First-principles data

Compound	Symmetry	System	Method	Remark	Result	observed
C3Re2V2	C2/m, no. 12	-	mBEEF	-	density of states within about 0.2 eV of the Fermi level 0.465 states/eV per atom	-
TiSe	Pnma	-1.6% uniaxial strain along [001]	TM	-	density of states within about 0.2 eV of the Fermi level 0.553 states/eV per atom	-
Al2Ta	P6422, no. 181	-	PBEsol	-	density of states within about 0.2 eV of the Fermi level 0.671 states/eV per atom	-
BiNiPt6	P4/mmm, no. 123	-	HSE06	doubtful: the run may have ended in a false, metastable or unconverged electronic or spin state	density of states within about 0.2 eV of the Fermi level 0.479 states/eV per atom; spin polarisation near the Fermi level -4.32 %; largest spin moment on one atom 1.047 μB	-
Pb2CdH6	I4/mmm	-	r2SCAN	-	density of states within about 0.2 eV of the Fermi level 0.079 states/eV per atom	-
Co2Fe2Ni3	Cmmm, no. 65	-	HSE06	-	density of states within about 0.2 eV of the Fermi level 0.360 states/eV per atom; spin polarisation near the Fermi level -41.36 %; largest spin moment on one atom 3.231 μB	-
LiNi4Sc	F-43m, no. 216	lattice fixed to that of ScNi4Cu	PBEsol+SOC	-	density of states within about 0.2 eV of the Fermi level 0.876 states/eV per atom	-
MnPd2Sn	Fm-3m	-	OFR2	-	density of states within about 0.2 eV of the Fermi level 0.419 states/eV per atom; mean Fermi velocity 7.229 10⁵ m/s; spin polarisation near the Fermi level -12.61 %; largest spin moment on one atom 3.987 μB	ordered moment = 4.23 μB (for Mn, magnetic and neutron diffraction study)
MoRuV6	P4/mmm, no. 123	-	HSE06	-	density of states within about 0.2 eV of the Fermi level 0.685 states/eV per atom	-
HfNbSnTi	P4mm, no. 99	(001) plane strained biaxially by -0.8%	r2SCAN	-	density of states within about 0.2 eV of the Fermi level 0.648 states/eV per atom; mean Fermi velocity 4.028 10⁵ m/s; energy relative to the unstrained cell 1.527 meV/atom; mean in-plane stress, positive in tension -1.628 GPa	-
NbS5Ta	Pm, no. 6	-	r2SCAN	-	density of states within about 0.2 eV of the Fermi level 0.538 states/eV per atom	-
GePdSe4	P2/m, no. 10	(100) plane strained biaxially by +2%	LDA	-	density of states within about 0.2 eV of the Fermi level 0.264 states/eV per atom	-
AlC2GeMo4	P-6m2, no. 187	-	LDA	-	density of states within about 0.2 eV of the Fermi level 0.572 states/eV per atom	-
CuRh5	P-3m1, no. 164	-	r2SCAN	-	density of states within about 0.2 eV of the Fermi level 1.126 states/eV per atom	-
Ce2FeGe4	Amm2, no. 38	-	rMS-RPBEl	doubtful	density of states within about 0.2 eV of the Fermi level 1.152 states/eV per atom; spin polarisation near the Fermi level -28.31 %; largest spin moment on one atom 1.481 μB	-
FeSi2	Fm-3m, no. 225	(111) plane strained biaxially by +1.5%	r2SCAN	-	density of states within about 0.2 eV of the Fermi level 0.837 states/eV per atom; mean Fermi velocity 4.193 10⁵ m/s; energy relative to the unstrained cell 4.086 meV/atom; mean in-plane stress, positive in tension 3.483 GPa	-
Al2F5Pd	P4/mmm, no. 123	lattice fixed to that of PdTl2F5	vdW-DF-cx	-	density of states within about 0.2 eV of the Fermi level 0.070 states/eV per atom	-
AlGe3Ni4Y2	P-4m2, no. 115	+3% [100] uniaxial strain	optPBE-vdW	-	density of states within about 0.2 eV of the Fermi level 0.605 states/eV per atom	-
Se4SnW	C2/m, no. 12	-	r²SCAN+rVV10	-	density of states within about 0.2 eV of the Fermi level 0.340 states/eV per atom	-
AgMoNi2	P4/mmm, no. 123	lattice fixed to that of MoNi2Zn	rMS-RPBEl	-	density of states within about 0.2 eV of the Fermi level 0.616 states/eV per atom; mean Fermi velocity 4.770 10⁵ m/s	-
CdCr2VO6	R3	-	PBEsol	-	density of states within about 0.2 eV of the Fermi level 0.498 states/eV per atom; spin polarisation near the Fermi level 99.99 %; largest spin moment on one atom 2.507 μB	-
AlNi8	I4/mmm, no. 139	-	SCAN+rVV10	-	density of states within about 0.2 eV of the Fermi level 0.858 states/eV per atom; spin polarisation near the Fermi level -56.79 %; largest spin moment on one atom 0.561 μB	-
OsCoSn4	I422	-	r2SCAN	-	density of states within about 0.2 eV of the Fermi level 0.501 states/eV per atom	-
CoCuIn	I4mm, no. 107	-	WC	-	density of states within about 0.2 eV of the Fermi level 0.732 states/eV per atom; mean Fermi velocity 2.710 10⁵ m/s; shear modulus (Hill average) 47.57 GPa; Young's modulus (Hill average) 129.4 GPa; elastic constant C11 178.8 GPa; elastic constant C12 147.2 GPa	-
INU	P4/nmm, no. 129	-	rVV10+SOC	doubtful	density of states within about 0.2 eV of the Fermi level 0.981 states/eV per atom	-
Co2NiPt3	P3m1	-	LDA	-	density of states within about 0.2 eV of the Fermi level 1.151 states/eV per atom; spin polarisation near the Fermi level -62.50 %; largest spin moment on one atom 1.906 μB	-
CrIr3	P63/mmc, no. 194	-	MVS	-	density of states within about 0.2 eV of the Fermi level 0.752 states/eV per atom; spin polarisation near the Fermi level 24.63 %; largest spin moment on one atom 2.252 μB	-
NbSn2Te4	C2/m, no. 12	-	r2SCAN	-	density of states within about 0.2 eV of the Fermi level 0.525 states/eV per atom	-
Mg2SrZn2	I4/mmm, no. 139	-	rev-vdW-DF2	-	density of states within about 0.2 eV of the Fermi level 0.587 states/eV per atom	-
AuPd2Sr4	R-3m, no. 166	-	r2SCAN	-	density of states within about 0.2 eV of the Fermi level 0.533 states/eV per atom	-
L12 Pd3V	-	-	WC	-	density of states within about 0.2 eV of the Fermi level 1.211 states/eV per atom; spin polarisation near the Fermi level 87.95 %; largest spin moment on one atom 1.313 μB	-
CaN4Sr	C2, no. 5	-	r²SCAN+rVV10	-	density of states within about 0.2 eV of the Fermi level 0.431 states/eV per atom	-